DFT (PBE) gives a thin film exposing the (100) face of Pd2Au3 (thickness ≈ 8 Å, indexed as {211} in the underlying cubic cell, Pt substituted for the outermost Pd) a work function Φ of 5.49 eV.
optB88-vdW gives a cubic Pt3Hg(111) slab (Pm-3m, #221) (d_slab = 9.2 Å) a work function Φ of 5.43 eV.
DFT (PBEsol) gives a cubic RuCoAl2(110) slab (Fm-3m, #225) (d_slab = 8.2 Å) a work function Φ of 4.83 eV.
DFT (PBEsol) predicts that a monoclinic HfZrH4(010) slab (C2/m, #12) (d_slab = 7.0 Å) has a work function Φ of 3.00 eV.
rev-vdW-DF2 predicts that an orthorhombic TaW2(001) slab (Fmmm, #69) (d_slab = 6.8 Å) has a work function Φ of 5.07 eV.
r2SCAN meta-GGA gives the (010) surface of CoNiB2 (Amm2) (8.6 Å film) a work function Φ of 4.97 eV.
optB88-vdW gives a thin film exposing the (11-20) face of WC (≈9 Å thick, C → As substitution at the outermost C sites) a work function Φ of 5.06 eV.
DFT (PBE) gives a MnP-type CoAs(010) slab (d_slab = 7.0 Å) a work function Φ of 4.91 eV.
DFT (PBE) gives a tetragonal WSi2(001) slab (d_slab = 3.9 Å) a work function Φ of 4.51 eV. When WSi2 (I4/mmm) is measured, the work function is 4.62 eV.
HSE06 hybrid DFT predicts that a cubic SrB6(110) slab (Pm-3m, #221) (d_slab = 11.8 Å) has a work function Φ of 5.01 eV. Measurements on SrB6 (Pm-3m) find a work function of 2.7 eV (effective Richardson value, thermionic emission).
optB88-vdW predicts that a tetragonal AgNiAl(110) slab (I4mm, #107) (d_slab = 8.5 Å) has a work function Φ of 4.65 eV.
DFT (PBEsol) gives the (100) surface of NbWSi4 (C2/m) (16.0 Å film) a work function Φ of 4.30 eV.
DFT (PBE) predicts that a fcc Ag(001) slab (d_slab = 8.1 Å) has a work function Φ of 4.22 eV. As measured, it has a work function of 4.64 eV (fcc, single crystal, (001) face).
rev-vdW-DF2 predicts that a 2D sheet of trigonal HfSTe (P3m1, #156) (1-layer) (remark: doubtful) has a work function Φ of 5.02 eV.
DFT (PBEsol) predicts that a trigonal TiV3Al2C2(11-20) slab (P3m1, #156) (d_slab = 7.3 Å) has a work function Φ of 3.69 eV.
r2SCAN meta-GGA predicts that a tetragonal W4Mo3(101) slab (I4/mmm, #139) (d_slab = 9.3 Å) has a work function Φ of 3.92 eV.
DFT (PBEsol) gives a 2D sheet of NbSnS4 a work function Φ of 5.69 eV.
DFT-LDA gives a sheet of HfSnS2Se2 (Cm) (2 layers) a work function Φ of 6.07 eV.
DFT (PBEsol) gives the (110) surface of TaAl (P4/mmm) (6.0 Å film) a work function Φ of 4.20 eV.
DFT (PBE) predicts that the (010) surface of Mg3NiC4 (Immm) (10.8 Å film) has a work function Φ of 4.04 eV.
DFT-LDA gives the (110) surface of Pt (Fm-3m) (8.4 Å film) a work function Φ of 5.78 eV. Experimentally, the (110) surface of Pt (Fm-3m) has a work function of 5.4 eV ((110) face).
r2SCAN meta-GGA predicts that the (010) surface of HfTiSi4 (Amm2) (5.4 Å film) has a work function Φ of 4.55 eV.
DFT (PBEsol) gives a rhombohedral TiHfCN(11-20) slab (R3m, #160) (d_slab = 4.7 Å) a work function Φ of 3.31 eV.
DFT-LDA predicts that the (11-20) surface of MgTiB4 (P6/mmm) (6.0 Å film) has a work function Φ of 4.67 eV.
r2SCAN meta-GGA predicts that the (11-20) surface of CuZn (R-3m) (5.3 Å film) has a work function Φ of 4.29 eV.
DFT (PBE) gives the (110) surface of FeAl (Pm-3m) (10.2 Å film) a work function Φ of 4.56 eV.
DFT (PBE) predicts that an epsilon-TaN(10-10) slab (P-62m, #189) (d_slab = 12.0 Å) has a work function Φ of 3.88 eV. Experiment gives TaN (phase not stated) a work function of 4.3 eV (film, approximate, gate metal).
rev-vdW-DF2 predicts that a thin film exposing the (001) face of VC (thickness ≈ 8 Å) has a work function Φ of 4.57 eV.
WC predicts that a tetragonal TiAg(110) slab (P4/nmm, #129) (d_slab = 8.0 Å) has a work function Φ of 3.59 eV.
DFT (PBE) gives a tetragonal TiNbO4(100) slab (I-4m2, #119) (d_slab = 7.8 Å) a work function Φ of 3.79 eV.
vdW-DF-cx gives a trigonal SrSi2(11-20) slab (P-3m1, #164) (d_slab = 5.9 Å) a work function Φ of 3.34 eV.
DFT (PBEsol) gives a thin film exposing the (010) face of NiCu5 (thickness ≈ 11 Å) a work function Φ of 4.72 eV.